Task: estimate the DFT (PBEsol) result for Cd1 Se1 Te1 Zn1 in Pmm2, no. 25 (-1% strain applied along the [010] axis).
Answer: longest distance from Se to its first shell of neighbours 2.634 Å and mean transverse strain 0.319 %

Q: What does PET-OMat-S (machine-learned potential) give for Co1 K1 O2 in I-4, no. 82?
A: The volume is 16 Å³/atom.
Experiment gives Co1 K1 O2 (P4/nmm) a volume of 14.36 Å³/atom (diffraction).

Q: What does r2SCAN meta-GGA give for S3 Se2 Zn5 in Cm, no. 8 (+3% uniaxial deformation along [001], cell otherwise fixed)?
A: The mean electron effective mass is 0.16 m_e.

Q: What does PBE+D3(BJ) give for CaGeF4 in P4/nmm?
A: The volume is 14 Å³/atom.

Task: estimate the PBE0@PBE result for Mo3 Se2 Te6 W1 in P-6m2, no. 187 ([11-20], [1-100] shear strain component = +3.38%).
Answer: calculated band gap 1.4 eV

Q: What does DFT (PBEsol) give for indium (In) in I-43d, no. 220?
A: The density of states within about 0.2 eV of the Fermi level is 0.496 states/eV per atom.

Task: estimate the PET-OMat-S (machine-learned potential) result for PrBC in I4mm.
Answer: lowest optical phonon at the zone centre (negative if imaginary) 149.8 cm⁻¹

Q: What does MACE-MPA-0 (machine-learned potential) give for lanthanum gadolinium oxide (LaGdO3) in P3m1, no. 156 ((0001) plane strained biaxially by +1%)?
A: The volume is 16 Å³/atom.

Task: estimate the DFT (PBE) result for cubic HfO2 in Fm-3m.
Answer: volume 11 Å³/atom
Experiment gives it a volume of 11.15 Å³/atom (diffraction).

Q: What does Stillinger-Weber (force field) give for Cd7 S6 Se1 in R3m, no. 160 ((0001) plane strained biaxially by -1.5%)?
A: The volume is 25 Å³/atom.

Q: What does PET-OMat-S (machine-learned potential) give for Al5 Cu3 in Pmm2, no. 25 (-2.25% uniaxial deformation along [001], cell otherwise fixed)?
A: The energy relative to the unstrained cell is 4.145 meV/atom and the uniaxial stress, positive in tension is -4.354 GPa.

Q: What does DFT (PBEsol) give for Hf3 Se7 Ta1 Te1 in P3m1, no. 156 (+3% strain applied along the [0001] axis)?
A: The calculated band gap is 0.0 eV.

Q: What does HSE06@PBE give for Se7 Te1 W4 in P3m1, no. 156 ((0001) plane strained biaxially by -2.4%)?
A: The calculated band gap is 1.2 eV.

Task: estimate the DFT (PBE) result for Al1 Au1 S2 in C2/m, no. 12.
Answer: density 6.630 g/cm³, mean distance to the nearest neighbour 2.458 Å, lattice constant a 6.163 Å, lattice constant b 3.526 Å, lattice constant c 7.105 Å and β of the conventional cell 110.8 °

Q: What does MACE-MPA-0 (machine-learned potential) give for Ge1 O3 Si1 in Amm2, no. 38?
A: The volume is 13 Å³/atom.

Q: What does PBE0@PBE give for zirconium silicate (ZrSiO4) in Pmma, no. 51?
A: The calculated band gap is 6.7 eV.
Experimentally, ZrSiO4 (amorphous) has a band gap of 6.0 eV.

Task: estimate the DFT (PBE) result for Al1 Hf2 Li1 O6 in Pmm2, no. 25 (remark: doubtful).
Answer: hole mass (harmonic mean over directions) 1.966 m_e

Q: What does PET-OMat-S (machine-learned potential) give for Cd2ZnTe3 in P3m1 (-1.2% biaxial strain in the (0001) plane)?
A: The energy relative to the unstrained cell is 2.232 meV/atom and the mean in-plane stress, positive in tension is -0.869 GPa.

Q: What does DFT (PBEsol) give for Ta2NbN3 in P-62m (at 8 GPa)?
A: The density of states at the Fermi level is 0.121 states/eV per atom.

Task: estimate the MEAM (force field) result for Co3 Pd1 in C2/m, no. 12.
Answer: bulk modulus 268 GPa

Q: What does r2SCAN meta-GGA give for Hf1 N3 Zr2 in P-3m1, no. 164 (remark: doubtful: it includes the strain energy of another functional's geometry)?
A: The energy relative to the P-6m2 order is 1.106 meV/atom.

Q: What does DFT-LDA give for strontium hydride iodide (SrHI) in P4/nmm, no. 129?
A: The mean electronic relative permittivity is 4.653, the long-wavelength refractive index (mean over directions) is 2.157 and the birefringence (extraordinary less ordinary index) is 0.026.

Task: estimate the DFT (PBE) result for Cd2ZnS2Se in P3m1 (+4.5% shear strain between [0001] and [1-100]).
Answer: calculated band gap 0.6 eV

Q: What does r2SCAN meta-GGA give for YScTa2Ga4As4 in C222?
A: The density of states within about 0.4 eV of the Fermi level is 0.389 states/eV per atom.